Computed values

Formula & Space group & Method & Result & experiment \\
\hline
Ta2AlC MAX phase & - & BLYP & lattice constant a 3.136 Å; lattice constant c 13.992 Å & a = 3.07, c = 13.8 Å (MAX phase) \\
hexagonal C2 Ge1 Ti3 & No. 194 & PBEsol & lattice constant a 3.064 Å; lattice constant c 17.706 Å & a = 3.07, c = 17.76 Å \\
MnGeAs2 & I-42d & HSE06+D3 & lattice constant a 5.795 Å; lattice constant c 10.893 Å & - \\
rock-salt LaN & - & revPBE+D3 & lattice constant a 5.262 Å & a = 5.286 Å (rock salt) \\
marcasite-type RuP2 & No. 58 & PBE & lattice constant a 5.141 Å; lattice constant b 5.921 Å; lattice constant c 2.900 Å & a = 5.117, b = 5.891, c = 2.871 Å (diffraction, on the paper's own axes) \\
SrHfO3 & Pnma & r2SCAN & lattice constant a 5.782 Å; lattice constant b 8.145 Å; lattice constant c 5.759 Å & a = 4.069 Å (perovskite, on the paper's own axes) \\
cubic Laves phase YbAl2 & - & AM05 & lattice constant a 7.780 Å & a = 7.884 Å (powder XRD) \\
monoclinic CuO & C2/c & HSE06+D3 & lattice constant a 4.578 Å; lattice constant b 3.471 Å; lattice constant c 5.103 Å; cell angle β 98.48 degrees & a = 4.684, b = 3.423, c = 5.129 Å (monoclinic tenorite, 300 K, X-ray diffraction, on the paper's own axes) \\
tetragonal O5 S2 Sm2 Ti2 & No. 139 & LAK & lattice constant a 3.840 Å; lattice constant c 23.458 Å & a = 3.819, c = 22.964 Å (diffraction) \\
orthorhombic Ag5 S4 Sb1 & No. 36 & r²SCAN0 & lattice constant a 7.796 Å; lattice constant b 12.470 Å; lattice constant c 8.806 Å & a = 7.833, b = 12.458, c = 8.527 Å (single crystal, 293 K, single-crystal X-ray diffraction, on the paper's own axes) \\
cubic H1 Li1 & No. 225 & LAK & lattice constant a 4.020 Å & a = 4.08 Å (NaCl type, 298 K) \\
cubic I1 K1 & No. 225 & PBEsol & lattice constant a 7.007 Å & a = 7.052 Å (NaCl structure, x-ray diffraction) \\